First-principles data

* AuP$_{2}$Pb$_{4}$ [C2/m]: hybrid DFT (HSE06) theoretical band gap 0.0 eV
* hcp Cd [P63/mmc], at 4.5 GPa: optB88-vdW theoretical band gap 0.0 eV [observed: Cd (P63/mmc) at ambient pressure: band gap 0 eV (a metal, no gap)]